According to r²SCAN+D3(BJ), ReWS4 (Cm) (+1.5% (100) biaxial strain) has a volume of 18 Å³ per atom.

At the WC level, Au2O3F (R-3m) shows a formation energy of 0.0 eV per atom.

According to PBE, ZrGeO4 (P21) has a volume of 11 Å³ per atom. In the lab, ZrGeO4 (I41/a) shows a volume of 10.41 Å³/atom (diffraction).

According to r2SCAN, CuSbS2 (C2/c) has a computed smallest direct gap of 1.309 eV. As measured, CuSbS2 (phase not stated) has a smallest direct gap of 1.69 eV (4 K, optical absorption).